{"formula": "LuCl₃ (lutetium(III) chloride)", "sg": "P6₃/mmc", "xc": "HSE06+D3", "magnetization M [Bohr magnetons per atom]": 0.0}
{"formula": "Li4AgH3", "sg": "P3m1", "xc": "vdW-DF3-opt2", "magnetization M [Bohr magnetons per atom]": 0.0}
{"formula": "Cs7AuC58", "sg": "P2/m", "case": "wavelength: 633, thickness: 10", "xc": "PBEsol, from the optical spectrum", "free-carrier plasma energy [eV]": 2.54}
{"formula": "BiBr₃ (bismuth tribromide)", "sg": "C2/m", "xc": "r2SCAN+rVV10", "maximum eigenvalue of the hole effective-mass tensor [m₀]": 3.06, "separation ΔE between the top valence band and the next lower band at the hole band edge [eV]": 0.23, "minimum interband spacing to the next-higher band over near-edge electron states [eV]": 0.59, "smallest separation ΔE_min to the next band for near-edge hole states [eV]": 0.00, "max(⟨me*⟩, ⟨mh*⟩) [m₀]": 2.05, "heavier-to-lighter carrier mean effective mass ratio": 2.81}
{"formula": "La2MgGeO6", "sg": "R-3", "xc": "DFT-r2SCAN", "magnetization M [Bohr magnetons per atom]": 0.0}
{"formula": "Na₃VS₄ (sodium tetrathiovanadate)", "sg": "I4̄3m", "case": "start: HSE06", "xc": "GW (G0W0 from HSE06)", "calculated bandgap [eV]": 2.4, "measured": "Na3VS4 (P-421c): optical gap 2.1 eV (roughly, at an unstated temperature, by diffuse reflectance, on a powder)"}
{"formula": "BiTaO₄ (bismuth tantalate)", "sg": "P2/c", "case": "temperature: 300", "xc": "Boltzmann equation in PBEsol", "average κL (PBEsol, 300 K) [W/(m·K)]": 2.52}
{"formula": "KLiCdTe₂", "sg": "P3m1", "xc": "r2SCAN+rVV10", "theoretical density [g cm⁻³]": 4.38, "signed distance to the hull of all other phases (positive above) [meV atom⁻¹]": -19, "E_coh [eV per atom]": 2.77}
{"formula": "A15 V3Pt", "sg": "Pm-3n", "xc": "DFT-PBEsol", "phonon-limited resistivity along the most conductive direction at room temperature [μΩ·cm]": 135.77, "maximum-to-minimum directional resistivity ratio": 1.00, "resistivity due to phonon scattering at 77 K, calculated with Ziman's formula [μΩ·cm]": 14.98, "phonon-limited (1/ρ)(dρ/dT) at room temperature [% per K]": 0.38, "τ_Drude(300 K) [fs]": 4.6, "plasma frequency (PBEsol) [eV]": 2.81}
{"formula": "K₂PdH₂", "sg": "I4/mmm", "xc": "the Wannier-Mott model (on r2SCAN's masses and permittivity)", "a_exc (Wannier-Mott) [Å]": 10.1, "Wannier-Mott exciton binding energy [eV]": 0.147}
{"formula": "Li₂MgZnSb₂", "sg": "I4̄2d", "xc": "DFT-r2SCAN", "m*e along the lightest axis [m₀]": 0.32, "heaviest principal electron mass [m₀]": 0.38, "DOS effective mass of electrons mde [m₀]": 0.53, "energy separation to the next conduction band at the CBM [eV]": 0.37, "minimum interband spacing to the next-higher band over near-edge electron states [eV]": 0.00, "hole effective mass in the lightest direction [m₀]": 0.37}
{"formula": "Ge₂ICl₃", "sg": "Pm", "xc": "r2SCAN+rVV10", "magnetization M [Bohr magnetons per atom]": 0.0}
{"formula": "CaSn₂N₂", "sg": "P3̄m1", "xc": "DFT-HSE06", "calculated bandgap [eV]": 2.0}
{"formula": "LiGeBr₃", "sg": "P6₃", "xc": "r2SCAN+rVV10", "theoretical density [g cm⁻³]": 3.94, "E_coh [eV per atom]": 3.03}
{"formula": "LiMgZn₃P₃", "sg": "Cm", "xc": "DFT-r2SCAN", "optical dielectric constant calculated with r2SCAN": 9.09}
{"formula": "KSc(SO₄)₂", "sg": "C2/m", "xc": "DFT-r2SCAN", "volume [Å³ per atom]": 15}
{"formula": "Bi2Sb2Si2Se3", "sg": "P-3m1", "xc": "r2SCAN+D4", "E_f [eV per atom]": -0.2}
{"formula": "Ti₄C₃N", "sg": "Pm3̄m", "xc": "DFT-PBEsol", "electrical resistivity at 300 K [μΩ·cm]": 15}
{"formula": "YReB₄", "sg": "Pbam", "xc": "DFT-r2SCAN", "magnetization M [Bohr magnetons per atom]": 0.0}
{"formula": "Ba5Al5Pb", "sg": "P-6m2", "xc": "linear response in PBEsol", "dimensionless e-ph coupling constant": 0.39}
{"formula": "LiBeBN₂", "sg": "Cm", "xc": "DFT-r2SCAN", "magnetization M [Bohr magnetons per atom]": 0.0}
{"formula": "monoclinic NaSbS2", "sg": "C2/c", "xc": "r2SCAN+rVV10", "remark": "without LO-TO splitting", "highest Γ-point phonon frequency [cm⁻¹]": 311}
{"formula": "MgPtIn₂", "sg": "Fm3̄m", "xc": "DFT-r2SCAN", "optical transmission window width above the lowest-energy plasmon [eV]": 1.00, "hyperbolic bandwidth [eV]": 0.00, "chroma": 2, "L* value": 85, "CIELAB a*": -1, "color coordinate b*": 2}
{"formula": "Li₂TiO₃ (lithium metatitanate)", "sg": "C2/m", "xc": "DFT-HSE06", "calculated bandgap [eV]": 4.8}